Within DFT-PBEsol, RhAgCu2 (P4/mmm) is found to have an elastic constant C13 of 168.2 GPa, an elastic constant C33 of 215.8 GPa, an elastic constant C44 of 107.8 GPa, a Drude plasma energy (mean over directions) of 5.735 eV, a Drude plasma energy (in the basal plane) of 5.875 eV and a Drude plasma energy (along c) of 5.446 eV.
Measurements on CuGaTe2 (I-42d) find a longitudinal speed of sound of 3.98 km/s (roughly, by ultrasonic pulses) and a transverse speed of sound of 2.115 km/s (polycrystal, ultrasonic pulse-echo). Within DFT-PBEsol, chalcopyrite copper gallium ditelluride (I-42d) is found to have an elastic constant C13 of 44.59 GPa, an elastic constant C33 of 78.52 GPa, an elastic constant C44 of 35.46 GPa, a Poisson's ratio (Hill average) of 0.296, a longitudinal speed of sound in a polycrystal of 3.902 km/s and a transverse speed of sound in a polycrystal of 2.102 km/s.
Measurements on SiO2 (P42/mnm) find a C13 of 203 GPa (stishovite (rutile structure), 298 K), a C33 of 775 GPa (stishovite, Brillouin scattering), a C44 of 258 GPa (stishovite, Brillouin scattering), a Poisson's ratio of 0.204 (ultrasonic sound velocities), a longitudinal speed of sound of 11.78 km/s (stishovite, polycrystal, 298 K, ultrasonic interferometry) and a transverse speed of sound of 7.405 km/s (stishovite, single crystal, 298 K, Hill average from single-crystal constants, Brillouin scattering). rutile-type silicon(IV) oxide was studied in DFT-PBEsol, where its elastic constant C13 equals 186.6 GPa, its elastic constant C33 equals 715.5 GPa, its elastic constant C44 equals 239.4 GPa, its Poisson's ratio (Hill average) equals 0.211, its longitudinal speed of sound in a polycrystal equals 11.63 km/s and its transverse speed of sound in a polycrystal equals 7.044 km/s.
Within DFT-PBEsol, NaInS2 (R-3m) is found to have an elastic constant C13 of 26.36 GPa, an elastic constant C33 of 75.35 GPa, an elastic constant C44 of 27.18 GPa, a Poisson's ratio (Hill average) of 0.249, a longitudinal speed of sound in a polycrystal of 4.779 km/s and a transverse speed of sound in a polycrystal of 2.764 km/s.
Within DFT-PBEsol, HfZrCO (P4/mmm) is found to have an elastic constant C13 of 88.45 GPa, an elastic constant C33 of 576.7 GPa, an elastic constant C44 of 99.54 GPa, a Drude plasma energy (mean over directions) of 6.910 eV, a Drude plasma energy (in the basal plane) of 6.826 eV and a Drude plasma energy (along c) of 7.077 eV.
Ag2CuIn (P-6m2) was studied in DFT-PBEsol, where its elastic constant C13 equals 72.24 GPa, its elastic constant C33 equals 146.6 GPa, its elastic constant C44 equals 30.23 GPa, its Drude plasma energy (mean over directions) equals 7.312 eV, its Drude plasma energy (in the basal plane) equals 6.979 eV and its Drude plasma energy (along c) equals 7.935 eV.
WVN2 (P-6m2) was studied in DFT-PBEsol, where its elastic constant C13 equals 188.8 GPa, its elastic constant C33 equals 855.0 GPa, its elastic constant C44 equals 205.6 GPa, its Drude plasma energy (mean over directions) equals 5.417 eV, its Drude plasma energy (in the basal plane) equals 5.247 eV and its Drude plasma energy (along c) equals 5.741 eV.
Within DFT-PBEsol, L10 AuCu (P4/mmm) (at 9 GPa) is found to have an elastic constant C13 of 208.4 GPa, an elastic constant C33 of 225.7 GPa, an elastic constant C44 of 95.43 GPa, a Poisson's ratio (Hill average) of 0.401, a longitudinal speed of sound in a polycrystal of 4.187 km/s and a transverse speed of sound in a polycrystal of 1.701 km/s.
Within DFT-PBEsol, Al2PSb (P-4m2) (+1.5% uniaxial strain along [001]) is found to have an elastic constant C13 of 47.92 GPa, an elastic constant C33 of 103.0 GPa, an elastic constant C44 of 44.50 GPa, an energy relative to the unstrained cell of 1.164 meV/atom, a uniaxial stress, positive in tension of 1.037 GPa and a Poisson's ratio (Hill average) of 0.270.
GaBAsSb (R3m) was studied in DFT-PBEsol, where its elastic constant C13 equals 33.62 GPa, its elastic constant C33 equals 192.2 GPa, its elastic constant C44 equals 48.89 GPa, its Poisson's ratio (Hill average) equals 0.216, its Vickers hardness (empirical estimate) equals 8.800 GPa and its longitudinal speed of sound in a polycrystal equals 5.320 km/s.
Within DFT-PBEsol, SrAlGeH (P3m1) (+2% biaxial strain in the (0001) plane) is found to have an elastic constant C13 of 19.59 GPa, an elastic constant C33 of 53.77 GPa, an elastic constant C44 of 41.47 GPa, an energy relative to the unstrained cell of 7.291 meV/atom, a mean in-plane stress, positive in tension of 3.034 GPa and a Poisson's ratio (Hill average) of 0.160.
Within DFT-PBEsol, NbMo2Al (P4/mmm) is found to have an elastic constant C13 of 147.2 GPa, an elastic constant C33 of 383.4 GPa, an elastic constant C44 of 67.18 GPa, a Drude plasma energy (mean over directions) of 4.825 eV, a Drude plasma energy (in the basal plane) of 3.571 eV and a Drude plasma energy (along c) of 6.657 eV.